compound & space group & method & remark & result & experiment \\
\hline
vulcanite CuTe & Pmmn & optB88-vdW & - & unit-cell edge length a 3.252 Å; unit cell dimension b 4.015 Å; unit cell dimension c 7.187 Å & a = 3.15 Å (powder X-ray diffraction, on the paper's own axes) \\
Bi$_2$Mo$_2$O$_9$ & P2$_1$/c & LDA & - & unit-cell edge length a 11.655 Å; unit cell dimension b 10.647 Å; unit cell dimension c 16.477 Å; angle β between lattice vectors a and c 134.59 degrees & - \\
Tl2Te & C2/c & r2SCAN+D3 & - & unit-cell edge length a 15.839 Å; unit cell dimension b 9.030 Å; unit cell dimension c 31.441 Å; angle β between lattice vectors a and c 100.45 degrees & - \\
Tl2TeI6 & P21/c & vdW-DF-cx & - & unit-cell edge length a 7.611 Å; unit cell dimension b 8.235 Å; unit cell dimension c 13.475 Å; angle β between lattice vectors a and c 123.60 degrees & a = 7.765, b = 8.174, c = 13.756 Å (X-ray powder diffraction, on the paper's own axes) \\
ordered scheelite-type bismuth iron molybdate & - & r2SCAN & - & unit-cell edge length a 16.935 Å; unit cell dimension b 11.666 Å; unit cell dimension c 5.282 Å; angle β between lattice vectors a and c 107.51 degrees & - \\
orthorhombic platinum monogermanide & - & HSEsol & - & unit-cell edge length a 5.732 Å; unit cell dimension b 3.650 Å; unit cell dimension c 6.068 Å & a = 5.732, b = 3.701, c = 6.088 Å (diffraction, on the paper's own axes) \\
Aurivillius-phase strontium bismuth niobate & Cmc2$_1$ & r2SCAN+rVV10 & - & unit-cell edge length a 24.743 Å; unit cell dimension b 5.546 Å; unit cell dimension c 5.546 Å & a = 25, b = 5.506, c = 5.506 Å (diffraction, on the paper's own axes) \\
cubic gallium arsenide & - & vdW-DF3-opt2 & - & unit-cell edge length a 5.704 Å & a = 5.65 Å (zincblende, 298 K) \\
molybdenum diiodide & Cmce & BEEF-vdW & - & unit-cell edge length a 16.916 Å; unit cell dimension b 12.888 Å; unit cell dimension c 12.885 Å & a = 15.803, b = 12.562, c = 12.562 Å (diffraction, on the paper's own axes) \\
rock-salt sodium chloride & Fm-3m & r2SCAN & - & unit-cell edge length a 5.592 Å & a = 5.628 Å (fcc) \\
AuCu3-type YPt$_3$ & - & rev-vdW-DF2 & - & unit-cell edge length a 4.098 Å & a = 4.075 Å (ordered Cu3Au type) \\
CrB-type scandium monosilicide & Cmcm & MS2 & - & unit-cell edge length a 4.002 Å; unit cell dimension b 9.864 Å; unit cell dimension c 3.643 Å & a = 3.988, b = 9.882, c = 3.659 Å (powder, experimental cell quoted from ICSD 42946, on the paper's own axes) \\
rhombohedral cesium germanium chloride & R3m & revPBE & it relaxed far from the starting structure & unit-cell edge length a 7.834 Å; unit cell dimension c 12.159 Å & - \\
post-perovskite CaPtO$_3$ & - & revTPSS & - & unit-cell edge length a 3.154 Å; unit cell dimension b 9.867 Å; unit cell dimension c 7.374 Å & a = 3.126, b = 9.92, c = 7.351 Å (on the paper's own axes) \\
beta-pyrochlore CsOs$_2$O$_6$ & - & PBE & - & unit-cell edge length a 10.243 Å & a = 10.148 Å (beta-pyrochlore, cubic, 300 K, powder XRD) \\
zirconium triiodide & Pmmn & RPBE & it relaxed far from the starting structure & unit-cell edge length a 6.781 Å; unit cell dimension b 15.777 Å; unit cell dimension c 9.139 Å & a = 6.679, b = 12.594, c = 7.292 Å (293 K, diffraction, on the paper's own axes) \\